{"formula": "GaInP₂", "sg": "P3m1, no. 156", "xc": "r2SCAN meta-GGA", "V/N [Å³/atom]": 23.0}
{"formula": "HfO2", "sg": "C2/m", "xc": "SevenNet-0 (machine-learned potential)", "V/N [Å³/atom]": 14.7, "expt.": "HfO2 (P21/c): volume = 11.53 Å³/atom (diffraction)"}
{"formula": "PbTiO3", "sg": "P4mm", "xc": "vdW-DF-cx", "V/N [Å³/atom]": 12.3, "expt.": "volume = 12.68 Å³/atom (298 K, diffraction)"}
{"formula": "PTaO₄", "sg": "Cmmm, no. 65", "xc": "DFT (PBEsol)", "V/N [Å³/atom]": 9.4}
{"formula": "PF₄Cl", "sg": "P4/nmm, no. 129", "xc": "DFT (PBE)", "V/N [Å³/atom]": 17.6}
{"formula": "Pt", "case": "5 GPa", "xc": "EAM (force field)", "V/N [Å³/atom]": 14.8, "expt.": "Pt (Fm-3m) at ambient pressure: volume = 15.08 Å³/atom (diffraction)"}
{"formula": "FeSr₂O₃Cl", "sg": "P4/nmm, no. 129", "case": "ferromagnetic (100) sheets with alternating magnetization", "xc": "DFT (PBEsol)", "V/N [Å³/atom]": 15.4, "expt.": "FeSr2O3Cl (P4/nmm): volume = 15.72 Å³/atom (diffraction)"}
{"formula": "Zn₅SSe₃Te", "sg": "Imm2, no. 44", "case": "under biaxial strain of -0.8% in the (001) plane", "xc": "DFT (PBE)", "V/N [Å³/atom]": 23.8}